Calculated properties

When BaMgC2O6 (R-3) is calculated with r2SCAN meta-GGA, the calculated smallest direct gap is 4.985 eV.
We ran r2SCAN meta-GGA on ZnHg₂Te₃ (I-4m2, No. 119) (remark: doubtful: two programs disagree under PBEsol) and found that its κph ∥ c at 300 K is 0.704 W m⁻¹ K⁻¹.
We ran r2SCAN meta-GGA on hcp Ag (under biaxial strain of +1% in the (11-20) plane) and found that its atomic volume is 17.5 Å³/atom. In the lab, unstrained Ag (P63/mmc) shows a volume of 17.81 Å³/atom (diffraction).
We ran HSE06 hybrid DFT on GaSb-I and found that its calculated smallest direct gap is 0.801 eV. In experiments on it, the band gap is 0.72 eV (cubic, 300 K).
When K₆H₄IBr (C2/m, No. 12) is calculated with PET-OMat-S (machine-learned potential), the bulk modulus is 12 GPa.
When Ga₇N₃As₄ (R3, No. 146) is calculated with DFT-LDA, the orientationally averaged effective hole mass (harmonic average) is 0.740 m₀.
We ran DFT (PBEsol) on Cu₂MnGeS₄ (I-4, No. 82) (remark: doubtful: two programs disagree under PBEsol) and found that its electron band mass is 1.17 m₀.
We ran r2SCAN meta-GGA on wurtzite CdSe (P6₃mc, No. 186) and found that its VRH shear modulus G is 14.93 GPa, its Hill-averaged Young's modulus is 40.84 GPa, its C11 is 72.26 GPa, its C12 is 44.08 GPa, its C13 is 37.30 GPa and its C33 is 82.22 GPa. When it is measured, the shear modulus is 15 GPa (polycrystal, 298 K), the Young's modulus is 42 GPa, the C11 is 74.1 GPa, the C12 is 45.16 GPa (hexagonal, single crystal, 298 K), the C13 is 39.3 GPa (hexagonal, point group 6mm, single crystal) and the C33 is 83.6 GPa (hexagonal).
When RbAlIn₂Cl₆ (R3, No. 146) is calculated with HSE06 hybrid DFT (remark: without LO-TO splitting), the maximum zone-center phonon frequency (no LO-TO splitting) is 324 1/cm.
When Ba₃In₄O₉ (R-3, No. 148) is calculated with r2SCAN meta-GGA (remark: doubtful), the orientationally averaged effective hole mass (harmonic average) is 1.318 m₀.
When HfSi₄C₅ (P3m1, No. 156) is calculated with GFN1-xTB (tight binding) (remark: without LO-TO splitting), the maximum zone-center phonon frequency (no LO-TO splitting) is 855 1/cm.
When InGa₂Sb₃ (Pmm2, No. 25) is calculated with DFT (PBEsol) (remark: without LO-TO splitting), the maximum zone-center phonon frequency (no LO-TO splitting) is 213 1/cm.
When CuPdAu₇ (P312, No. 149) is calculated with EAM (force field), the VRH shear modulus G is 33.05 GPa, the Hill-averaged Young's modulus is 93.03 GPa, the maximum zone-centre phonon frequency ω_max of the modelled cell is 151.7 1/cm, the enthalpy of mixing ΔH_mix from the P-31m end members Pd₂Au₇ and Cu₂Au₇ is -0.792 meV atom⁻¹, the Poisson's ratio (Hill) is 0.408 and the speed of sound (longitudinal, polycrystalline) is 3.466 km/s.
We ran r2SCAN+D3(BJ) on α-Bi2SeO5 (Aem2) (+1.6% biaxial strain in the (100) plane, other dimensions held) and found that its mean nearest-neighbour (NN) spacing is 1.930 Å, its smallest first-neighbour distance of oxygen is 1.695 Å and its maximum first-shell bond length around oxygen is 2.468 Å.
When NaSr₂InBr₆ (R3, No. 146) is calculated with DFT (PBEsol), the static dielectric constant ε0 is 8.4.
When SrNa2SiS3Se (Cm) is calculated with PET-MAD-S 1.6 (machine-learned potential), the formation energy from the elements is -1.49 eV/atom.
When ZnAg (R-3m, No. 166) (with the lattice vectors of AuAg) is calculated with HISS, the calculated E_gap is 0.00 eV. In the lab, unstrained ZnAg (phase not stated) shows a band gap of 0 eV (metallic, no gap).
We ran r2SCAN meta-GGA on Ti₃Pt₂Ga (P4/mmm, No. 123) and found that its unit cell dimension a is 2.808 Å, its cell parameter along the c axis is 11.66 Å, its mass density is 10.89 g/cm³ and its mean nearest-neighbour (NN) spacing is 2.774 Å.
When Zr₂Fe₂Al (Immm, No. 71) (+3% [100] uniaxial strain) is calculated with EAM (force field), the strain energy Es is 3.544 meV atom⁻¹ and the axial stress under uniaxial loading (tensile positive) is 2.390 GPa.
When L12 TaRh₃ (uniaxial [110] strain of -3.6%, laterally clamped) is calculated with r2SCAN meta-GGA, the lowest zone-center optical phonon frequency (negative if imaginary) is 129.2 1/cm.
We ran SevenNet-0 (machine-learned potential) on AgZnVO4 (I-4) (+1.6% biaxial strain in the (100) plane) and found that its atomic volume is 16.2 Å³/atom.
When CaIn₃ (Pm-3m, No. 221) is calculated with DFT-LDA, the lowest zone-center optical phonon frequency (negative if imaginary) is 75.87 1/cm.
We ran DFT-LDA on HfVAl₆ (P4/mmm, No. 123) and found that its atomic volume is 15.3 Å³/atom.
We ran r2SCAN meta-GGA on LaFe₂Ge₂ (I4/mmm, No. 139) and found that its DOS within ~0.2 eV of EF is 0.693 states/eV per atom.
We ran AM05 on Ag₂Te₂Se (C2/m, No. 12) and found that its DOS within ~0.2 eV of EF is 0.552 states/eV per atom.
When LiPbN (P63mc) is calculated with DFT-LDA, the atomic volume is 15.9 Å³/atom.
We ran HISS+SOC on Au₂CaSiSe₂Te₂ (C2, No. 5) (remark: doubtful: the cell's symmetry or starting geometry may have kept it from a lower structure) and found that its calculated smallest direct gap is 0.957 eV.
When Pd₇Al (Fm-3m, No. 225) (with the lattice vectors of Ag₇Al) is calculated with PBEsol+DMFT, the largest screened d-shell local moment in the paramagnetic phase is 0.094 μ_B, the largest instantaneous d-electron local moment is 0.712 μ_B and the m*/m_band is 1.192.
When SrCaAl₄O₈ (F-43m, No. 216) is calculated with MACE-MPA-0 (machine-learned potential) (remark: without LO-TO splitting), the maximum zone-center phonon frequency (no LO-TO splitting) is 778 1/cm.
When Nb₅Cr (Cmmm, No. 65) (under 15 GPa pressure) is calculated with r2SCAN+rVV10, the DOS within ~0.2 eV of EF is 1.121 states/eV per atom.
When VRu2Si (P4/mmm) is calculated with r2SCAN meta-GGA, the DOS within ~0.2 eV of EF is 0.673 states/eV per atom, the average electron speed at the Fermi level is 3.766 10⁵ m/s, the VRH shear modulus G is 129.9 GPa, the Hill-averaged Young's modulus is 337.5 GPa, the C11 is 447.0 GPa and the C12 is 184.9 GPa.
We ran DFT (PBEsol) on Fr₂GeCl₄ (I4/mmm, No. 139) (remark: without LO-TO splitting) and found that its maximum zone-center phonon frequency (no LO-TO splitting) is 185 1/cm.